DFT results

Formula	Space group	System	Theory	Remark	Result	experiment
Ti4V3MoN4	Pmm2	-3% biaxial strain in the (010) plane	PBEsol	-	lattice parameter a 3.809 Å; lattice parameter b 4.254 Å; unit-cell edge length c 8.265 Å; D_calc 6.154 g cm⁻³; mean nearest-neighbour distance 1.936 Å; smallest first-neighbour distance of nitrogen 1.913 Å	-
tetragonal CdBi2S4	I-42d, No. 122	P = 4 GPa	PBE	-	atomic volume 24.6 Å^3/atom	-
trigonal GaInAsSb	P3m1, No. 156	sheared by +3% between the [0001] and [1-100] axes	CHGNet 0.3.0 (machine-learned potential)	-	energy difference ΔE with respect to the unstrained lattice 0.089 meV per atom; σ_shear 0.038 GPa	-
cubic Co2ZnS4	Fd-3m, No. 227	-	PBEsol	-	atomic volume 15.2 Å^3/atom	-
tetragonal HfPb2O4	I4/mmm, No. 139	P = 4 GPa	PBE	-	lattice parameter a 4.096 Å; unit-cell edge length c 12.82 Å; D_calc 10.14 g cm⁻³; mean nearest-neighbour distance 2.154 Å; ⟨d⟩ from the Pb site to its 9 NNs 2.806 Å	-
ZnHfO3	R3c	-1% biaxial strain in the (11-20) plane	PBEsol	-	CBM effective mass 0.38 m_0	-
cubic TiSi3Ge4	P-43m, No. 215	-	PBEsol	-	G_VRH 19.78 GPa; isotropic Young's modulus in the Voigt–Reuss–Hill (VRH) scheme 54.45 GPa; C11 97.52 GPa; C12 61.55 GPa; C44 21.07 GPa	-
zinc-blende ZnTe	-	-	LDA	-	calculated energy band gap 1.33 eV	band gap 2.39 eV (2 K)
tetragonal Mg3Pb2As2O2	I4/mmm, No. 139	-	MACE-MPA-0 (machine-learned potential)	-	K0 60 GPa	-
tetragonal Cs2Ge2Cl3Br3	P-4m2, No. 115	-	HSE06	-	calculated direct band gap 1.575 eV	-
monoclinic In2Cu2SSe3	C2, No. 5	+3% isotropic strain within the (100) plane	LDA	-	lattice parameter a 12.33 Å; lattice parameter b 5.804 Å; unit-cell edge length c 5.814 Å; D_calc 5.659 g cm⁻³; mean nearest-neighbour distance 2.367 Å; smallest first-neighbour distance of selenium 2.391 Å	-
GeSi4	R3m	-1% uniaxial strain along [0001]	GFN1-xTB (tight binding)	-	atomic volume 22.3 Å^3/atom	-
monoclinic TiZrHf2N4	Cm, No. 8	-	PET-OMAD-S (machine-learned potential)	-	formation energy -1.94 eV/atom	-
monoclinic Zn3CdMg2O6	Cm, No. 8	-2.25% uniaxial deformation along [001]	PBEsol	-	frequency of the lowest Γ-point optical mode (negative values denote imaginary frequencies) 60.74 cm⁻¹	-
tetragonal Pb2NaCsCl6	P4/mmm, No. 123	-	PBEsol	-	frequency of the lowest Γ-point optical mode (negative values denote imaginary frequencies) -94.12 cm⁻¹	-
trigonal titanium dichloride	P-3m1, No. 164	P = 1 GPa	LDA	-	atomic volume 17.4 Å^3/atom	-
tetragonal Ni7Co2Fe2Ti	P-4m2, No. 115	-	PBEsol	-	formation energy -0.17 eV/atom	-
In2GaAlSe6	P-6m2	-	PBEsol+D3	-	formation energy -0.51 eV/atom	-
SnGeBi4Te8	-	sheet	PBE	-	mean nearest-neighbour distance 3.066 Å; thickness d from the bottommost to the topmost atom 11.20 Å; lattice parameter a 4.408 Å; lattice parameter b 7.650 Å; ⟨d⟩ from the Bi site to its 6 NNs 3.185 Å	-
trigonal TiPBr	P3m1, No. 156	-	PBE+D3(BJ)	-	formation energy -0.88 eV/atom	-
tetragonal YSi2TaO8	I-4m2, No. 119	+1% uniaxial deformation along [100]	PBEsol	-	calculated energy band gap 3.25 eV	-
rhombohedral NbRuMn2O6	R3, No. 146	-	PBEsol	not the ground state	D_calc 6.133 g cm⁻³; mean nearest-neighbour distance 1.999 Å; lattice parameter a 5.165 Å; unit-cell edge length c 14.06 Å; ⟨d⟩ from the Ru site to its 6 NNs 2.033 Å	-
monoclinic HfSnSi2O8	Pm, No. 6	Pm site ordering, fraction of unlike pairs = 22%	HSE06	doubtful: a label or description may not fit the structure that was computed	calculated energy band gap 4.12 eV	-
wurtzite indium nitride	P6_3mc, No. 186	-	r2SCAN	-	G_VRH 56.82 GPa; isotropic Young's modulus in the Voigt–Reuss–Hill (VRH) scheme 150.0 GPa; C11 222.2 GPa; C12 109.2 GPa; C13 89.54 GPa; C33 227.5 GPa	C12 104 GPa (wurtzite, 300 K); InN (P63mc): C11 225 GPa (film, grazing-incidence inelastic x-ray scattering), C13 108 GPa (film, grazing-incidence inelastic x-ray scattering), C33 265 GPa (film, grazing-incidence inelastic x-ray scattering)
Pb3ZrTi2O9	P4/mmm	-	r2SCAN	-	formation energy -2.61 eV/atom	-
monoclinic Al2In3P3As2	Cm, No. 8	-0.75% isotropic strain within the (001) plane	PBEsol	-	CBM effective mass 0.08 m_0	-
tetragonal Ta2Zr	I4/mmm, No. 139	under uniaxial strain of +3% in the [001] direction, other dimensions fixed	PBEsol	-	frequency of the lowest Γ-point optical mode (negative values denote imaginary frequencies) 131.8 cm⁻¹	-
tetragonal ZrHf3Se8	P-4m2, No. 115	-	PBE	without LO-TO splitting	highest phonon wavenumber at q = 0 (without LO–TO splitting) 228 cm⁻¹	-
orthorhombic NbPb2ScO6	Pmm2, No. 25	-1.5% isotropic strain within the (010) plane	PBE	-	lattice parameter a 3.946 Å; lattice parameter b 8.170 Å; unit-cell edge length c 4.418 Å; D_calc 7.559 g cm⁻³; mean nearest-neighbour distance 2.038 Å; smallest first-neighbour distance of scandium 1.987 Å	-
Zn2HfGeO6	R3	at 4 GPa	rev-vdW-DF2	-	calculated direct band gap 3.200 eV	-
cubic TiZrBa2O6	Fm-3m, No. 225	P = 5 GPa	PBE	-	mean electronic dielectric constant ε∞ 5.627	-
Cd2SeTe	R3m	-	PBEsol	-	K0 47 GPa	-